Crystal & Space group & experiment & Functional & Result \\
\hline
Cu₃TaTe₂Se₂ & Cmm2 & - & r²SCAN+rVV10 & crystallographic density Dx 6.81 g/cm^3; energy above the convex hull of competing phases 2 meV/atom; energy of cohesion 4.32 eV/atom \\
weberite calcium pyroantimonate & - & Ca2Sb2O7 (Fd-3m): volume = 12.27 Å³/atom (diffraction) & r²SCAN, at 300 K with vibrations & equilibrium volume at 300 K (r2SCAN + phonons) 12.86 Å3/atom \\